[DFT-PBEsol] manganese sulfide (MnS) [Cmc2_1], +0.5% uniaxial strain parallel to [001]: maximum first-shell bond length around manganese = 2.332 angstrom, mean transverse strain ε_trans = -0.227 %
[DFT-PBEsol] VNbO4 [P-42_1m], -0.8% biaxial strain parallel to (110): out-of-plane strain ε_⊥ for the (110) orientation = 0.324 %
[GW (G₀W₀@PBE)] zincblende aluminum phosphide [F-43m], +1.6% uniaxial strain parallel to [110]: theoretical band gap E_g = 2.22 eV [measured: unstrained AlP (F-43m): band gap = 2.5 eV (4 K, excitonic edge of the indirect gap)]
[HSE06@PBE] Ge3Si3N8 [P-6], +0.8% biaxial strain in the (0001) plane: theoretical smallest direct gap = 4.583 eV
[rev-vdW-DF2] CdCl2-type cobalt chloride, -1.5% biaxial strain parallel to (0001) (remark: without LO-TO splitting): highest optical phonon frequency at Γ = 260 cm^-1
[DFT (LDA)] HfW3Mo2N6 [P-3m1]: theoretical band gap E_g = 0.00 eV
[DFT-PBE] ScGaAlN3 [I4mm], -1.5% uniaxial strain parallel to [110]: unit-cell edge length a = 3.061 angstrom, c-axis lattice parameter = 12.80 angstrom, volumetric mass density = 5.087 g/cc, ⟨d_NN⟩ = 2.045 angstrom, shortest Sc–X distance (X in the first shell) = 2.146 angstrom, maximum first-shell bond length around scandium = 2.231 angstrom
[DFT (LDA)] hexagonal Mg2Ni [P6222], -1% uniaxial strain along [0001]: volume = 15.9 Å³ per atom [measured: unstrained Mg2Ni (P6222): volume = 17.25 Å³/atom (diffraction)]
[rev-vdW-DF2] h-boron nitride, -2.4% biaxial strain parallel to (0001): volume = 8.5 Å³ per atom [measured: unstrained BN (P63/mmc): volume = 9.04 Å³/atom (diffraction)]
[DFT-r2SCAN] NbRu2IrO8 [Imm2]: volume = 10.9 Å³ per atom
[DFT-PBEsol] ordered LiMnP0.25As0.75 [P4mm]: heat of formation = -0.51 eV atom⁻¹
[DFT-PBEsol] Sb2SeTe2, freestanding sheet, +1% in-plane biaxial strain: theoretical band gap E_g = 0.51 eV
[revPBE] Pb6S5Se [C2/m]: theoretical smallest direct gap = 0.496 eV
[DFT-PBEsol] fluorite-type PtGa2 [Fm-3m]: average DOS within approximately ±0.2 eV of the Fermi level = 0.387 states/eV per atom, average v_F = 10.48 10⁵ m/s
[DFT-PBE] fluorite-type silica (remark: doubtful: it includes the strain energy of another functional's geometry): E − E_anatase = 1006 meV/atom
[MACE-MPA-0+D3(BJ) (machine-learned potential)] ordered Sn0.75Ge0.25Se2 [P2/m]: bulk modulus B_0 = 27 GPa